| Formula | Theory | Spin moment of Fe [μB] | measured |
|---|---|---|---|
| CsCl-type iron monoaluminide | r2SCAN-L | 1.42 | ordered moment = 0 μB (for Fe) |
| schafarzikite (FeSb₂O₄) | r2SCANh | 3.45 | ordered moment = 3.8 μB (for Fe, 4.2 K) |